{"compound": "SrZrGe2O7", "space_group": "P2_1/c", "method": "r2SCAN meta-GGA", "compression modulus [GPa]": 88}
{"compound": "NbMnSi", "space_group": "P-62m", "method": "r2SCAN meta-GGA", "compression modulus [GPa]": 158}
{"compound": "BiMg4Al3Cr4S16", "space_group": "P2/m", "method": "r2SCAN meta-GGA", "compression modulus [GPa]": 82}
{"compound": "orthorhombic copper diselenide", "method": "r2SCAN meta-GGA", "compression modulus [GPa]": 73}
{"compound": "YIr2O6", "space_group": "P-31m", "method": "r2SCAN meta-GGA", "compression modulus [GPa]": 165}
{"compound": "Mg2AsN3", "space_group": "Cmc2_1", "method": "r2SCAN meta-GGA", "compression modulus [GPa]": 141}
{"compound": "CaHf3N4", "space_group": "Pm-3m", "method": "r2SCAN meta-GGA", "compression modulus [GPa]": 242}
{"compound": "ErPtP", "space_group": "P-6m2", "method": "r2SCAN meta-GGA", "compression modulus [GPa]": 143}
{"compound": "SrTiO3", "space_group": "R-3", "experiment": "SrTiO3 (Pm-3m): bulk modulus = 174.1 GPa (adiabatic)", "method": "r2SCAN meta-GGA", "compression modulus [GPa]": 129}
{"compound": "Pb2MnTeO6", "space_group": "C2/m", "method": "r2SCAN+U", "compression modulus [GPa]": 132}
{"compound": "Ba6Y2Al4O15", "space_group": "P2/c", "experiment": "Ba6Y2Al4O15 (phase not stated): bulk modulus = 89.8 GPa (ceramic)", "method": "r2SCAN meta-GGA", "compression modulus [GPa]": 104}
{"compound": "YRhZn2", "space_group": "Cmcm", "method": "r2SCAN meta-GGA", "compression modulus [GPa]": 96}
{"compound": "LuFe4Ge2", "space_group": "Pnnm", "experiment": "LuFe4Ge2 (ZrFe4Si2-type, P42/mnm): bulk modulus = 160 GPa (high-pressure powder x-ray diffraction)", "method": "r2SCAN meta-GGA", "compression modulus [GPa]": 126}
{"compound": "La5Ge4", "space_group": "Pnma", "method": "r2SCAN+rVV10", "compression modulus [GPa]": 58}
{"compound": "K4As2Se5", "space_group": "P21/c", "method": "r2SCAN meta-GGA", "compression modulus [GPa]": 17}
{"compound": "TmIrO4", "space_group": "P2/c", "method": "r2SCAN meta-GGA", "compression modulus [GPa]": 161}